r²SCAN run on ordered Ba0.25Sr0.75SnO3 (space group P-42m, tetragonal) (remark: doubtful: it includes the strain energy of another functional's geometry) finished: ΔHf = -2.46 eV atom⁻¹
PBE+D3(BJ) run on Ta2W2S5Se3 (space group Cm), neutral Se vacancy (site 3 of 3), 24-atom cell finished: DOS within ~0.4 eV of EF = 0.386 states/eV per atom
PET-MAD-S 1.6 (machine-learned potential) run on Ga2NAs (space group R3m) finished: V/N = 16.7 A^3/atom
HSE run on ordered Ga0.5Al0.5P0.5Sb0.5 (space group P3m1, trigonal), (11-20) facet, 12.3 Å thick layer finished: ionisation energy = 5.11 eV
PW91 run on corundum-type gallium oxide, (0001) facet, 6.8 Å thick layer finished: ionisation energy = 7.18 eV
LAK run on NiWO4 (space group P2/c) finished: maximum spin magnetic moment on a single atom = 1.700 μ_B [experiment: ordered moment = 2.25 μB (for Ni, by neutron diffraction, on a single crystal)]
GGA-PBE run on KAgHN (space group R3m, rhombohedral) finished: V/N = 17.3 A^3/atom
MACE-MPA-0 (machine-learned potential) run on Ga5P2As2Sb (space group R3m) finished: polycrystalline shear modulus in the Voigt-Reuss-Hill approximation = 33.08 GPa, aggregate Young's modulus Y (VRH) = 84.60 GPa, second-order elastic constant C11 = 110.4 GPa, second-order elastic constant C12 = 40.28 GPa, second-order elastic constant C13 = 36.43 GPa, second-order elastic constant C33 = 126.8 GPa
PBE+D3(BJ) run on PtS2 (platinum disulfide) (space group P-3m1, trigonal), sheet, 3L finished: cleaving energy = 0.61 J/m²
r²SCAN run on ordered LiCl0.75Br0.25 (space group C2/m, monoclinic) finished: computed smallest direct gap = 6.577 eV
PET-MAD-S 1.6 (machine-learned potential) run on ordered Hf0.5Ti0.5SSe (space group P3m1, trigonal), P_S center (next to 3 Hf), substituted fraction x = 1/8 (remark: doubtful: it includes the strain energy of another functional's geometry) finished: ΔE_sub = 2.48 eV
r²SCAN run on Rb2S (rubidium sulfide), (111) film, thickness ≈ 9 Å, Cs substituted for the outermost Rb finished: ionisation energy = 2.53 eV
GGA-PBEsol run on wurtzite aluminum arsenide (space group P6_3mc, hexagonal), (10-10) facet, 10.4 Å thick layer finished: surface energy γ = 0.71 J/m²
HSE06@PBE run on Cs2SnCl6 (space group Fm-3m) (remark: doubtful) finished: computed largest gap near EF = 3.871 eV [experiment: band gap = 3.9 eV (vacancy-ordered double perovskite)]
DFT-LDA run on TiMoN2 (space group P-6m2) finished: DOS within ~0.4 eV of EF = 0.511 states/eV per atom
GGA-PBE run on ZrO2 (space group Pnma), N substituting for O (3-fold site), 6.25% N finished: total spin magnetic moment of the cell = 1 μ_B, maximum spin magnetic moment on a single atom = 0.658 μ_B